Simulation summary

We ran r2SCAN+SOC on CaZn2Sb2 (P-3m1) (+2% biaxial strain in the (0001) plane, other dimensions held) (remark: doubtful) and found that its density of states within about 0.2 eV of the Fermi level is 0.028 states/eV per atom.
We ran PBEsol on alpha-Ti (P63/mmc) (at 1.5 GPa) and found that its density of states within about 0.2 eV of the Fermi level is 1.047 states/eV per atom, its mean Fermi velocity is 2.617 10⁵ m/s, its Drude plasma energy (mean over directions) is 3.990 eV, its Drude plasma energy (in the basal plane) is 3.956 eV, its Drude plasma energy (along c) is 4.056 eV and its resistivity times mean free path, ρλ (mean over directions) is 11.24 10⁻¹⁶ Ω m². Measurements on Ti (P63/mmc) at ambient pressure find a plasma energy of 2.52 eV (Drude fit by eye to infrared optical constants).
We ran LDA on CaCu5-type YCu5 (P6/mmm) and found that its density of states within about 0.2 eV of the Fermi level is 0.518 states/eV per atom.
When Ti2AlC MAX phase (-2% biaxial strain parallel to (0001)) is calculated with PBEsol, the density of states within about 0.2 eV of the Fermi level is 0.371 states/eV per atom, the energy relative to the unstrained cell is 12.70 meV/atom and the mean in-plane stress, positive in tension is -7.651 GPa.
We ran MS2 on B2 AuLu and found that its density of states within about 0.2 eV of the Fermi level is 0.468 states/eV per atom and its mean Fermi velocity is 7.536 10⁵ m/s.
We ran LDA (VWN) on AuCu3-type ScGa3 (lattice fixed to that of ScAl3) and found that its density of states within about 0.2 eV of the Fermi level is 0.433 states/eV per atom.
When Cu3SbTe4 (P-43m) is calculated with PBEsol, the density of states within about 0.2 eV of the Fermi level is 0.539 states/eV per atom, the shear modulus (Hill average) is 21.81 GPa, the Young's modulus (Hill average) is 57.55 GPa, the elastic constant C11 is 79.51 GPa, the elastic constant C12 is 39.81 GPa and the elastic constant C44 is 23.23 GPa.
When Ti2CSn MAX phase is calculated with LDA, the density of states within about 0.2 eV of the Fermi level is 0.459 states/eV per atom.
We ran PBEsol on Cu (under 4 GPa) and found that its density of states within about 0.2 eV of the Fermi level is 0.294 states/eV per atom, its mean Fermi velocity is 10.94 10⁵ m/s, its Drude plasma energy (mean over directions) is 9.175 eV and its resistivity times mean free path, ρλ (mean over directions) is 6.424 10⁻¹⁶ Ω m². Experimentally, Cu (Fm-3m) at ambient pressure has a plasma energy of 9.3 eV (optical constants).
We ran PBEsol on tetragonal LuNi2Ga2 (I4/mmm) (lattice fixed to that of LuNi2Si2) and found that its density of states within about 0.2 eV of the Fermi level is 0.708 states/eV per atom.
We ran PBE on gamma-TiAl (P4/mmm) (under 6 GPa) and found that its density of states within about 0.2 eV of the Fermi level is 0.881 states/eV per atom and its mean Fermi velocity is 3.776 10⁵ m/s.
We ran LDA on rutile OsO2 (under 5 GPa) and found that its density of states within about 0.2 eV of the Fermi level is 0.450 states/eV per atom.
We ran PBE on tetragonal LaRu2P2 (I4/mmm) and found that its density of states within about 0.2 eV of the Fermi level is 0.529 states/eV per atom.
We ran PBE on cubic Hf4CN3 (Pm-3m) and found that its density of states within about 0.2 eV of the Fermi level is 0.257 states/eV per atom.
When Al (-1% axial strain in the [110] direction) is calculated with r2SCAN, the density of states within about 0.2 eV of the Fermi level is 0.346 states/eV per atom, the mean Fermi velocity is 15.41 10⁵ m/s, the Drude plasma energy (mean over directions) is 12.38 eV, the resistivity times mean free path, ρλ (mean over directions) is 5.322 10⁻¹⁶ Ω m², the energy relative to the unstrained cell is 0.966 meV/atom and the uniaxial stress, positive in tension is -1.537 GPa. Experimentally, unstrained Al (Fm-3m) has a plasma energy of 15.1 eV (Drude plasma energy) and a product of resistivity and mean free path of 7.6 10⁻¹⁶ Ω m² (single crystal, by Fuchs' model, residual resistivity against thickness).
When rhombohedral Ca2N (R-3m) (+0.75% biaxial strain parallel to (0001)) is calculated with revPBE, the density of states within about 0.2 eV of the Fermi level is 0.290 states/eV per atom, the mean Fermi velocity is 4.845 10⁵ m/s, the Drude plasma energy (mean over directions) is 2.726 eV, the Drude plasma energy (in the basal plane) is 3.280 eV, the Drude plasma energy (along c) is 0.883 eV and the resistivity times mean free path, ρλ (mean over directions) is 32.59 10⁻¹⁶ Ω m². When unstrained Ca2N (R-3m) is measured, the plasma energy is 2.78 eV (Drude-Lorentz fit to reflectivity).
When cubic MoRu2Al (Fm-3m) is calculated with r2SCAN, the density of states within about 0.2 eV of the Fermi level is 0.910 states/eV per atom, the mean Fermi velocity is 2.556 10⁵ m/s, the shear modulus (Hill average) is 97.80 GPa, the Young's modulus (Hill average) is 260.9 GPa, the elastic constant C11 is 356.8 GPa and the elastic constant C12 is 214.7 GPa.
When NiIn2 (I4/mcm) is calculated with PBEsol, the density of states within about 0.2 eV of the Fermi level is 0.446 states/eV per atom, the Drude plasma energy (mean over directions) is 6.517 eV, the Drude plasma energy (in the basal plane) is 6.966 eV, the Drude plasma energy (along c) is 5.511 eV, the resistivity times mean free path, ρλ (mean over directions) is 10.31 10⁻¹⁶ Ω m² and the resistivity times mean free path, ρλ (in the basal plane) is 9.498 10⁻¹⁶ Ω m².
We ran LDA on Ti2GaC MAX phase (P63/mmc) and found that its density of states within about 0.2 eV of the Fermi level is 0.332 states/eV per atom.
When BaRh2 (Fd-3m) is calculated with PBEsol, the density of states within about 0.2 eV of the Fermi level is 1.286 states/eV per atom, the spin polarisation near the Fermi level is -3.59 % and the largest spin moment on one atom is 0.046 μB.
When AuGa2 (Fm-3m) is calculated with LDA, the density of states within about 0.2 eV of the Fermi level is 0.302 states/eV per atom and the mean Fermi velocity is 11.60 10⁵ m/s.
When TaWTiRu (F-43m) is calculated with PBEsol, the density of states within about 0.2 eV of the Fermi level is 0.544 states/eV per atom, the mean Fermi velocity is 4.725 10⁵ m/s, the shear modulus (Hill average) is 84.70 GPa, the Young's modulus (Hill average) is 228.1 GPa, the elastic constant C11 is 387.3 GPa and the elastic constant C12 is 177.8 GPa.
When hexagonal IrAg (P-6m2) is calculated with PBE, the density of states within about 0.2 eV of the Fermi level is 1.142 states/eV per atom and the mean Fermi velocity is 3.271 10⁵ m/s.
We ran PBEsol on B1 CdO (+2.4% strain along [111], no Poisson relaxation) and found that its density of states within about 0.2 eV of the Fermi level is 0.047 states/eV per atom, its energy relative to the unstrained cell is 4.745 meV/atom and its uniaxial stress, positive in tension is 4.839 GPa.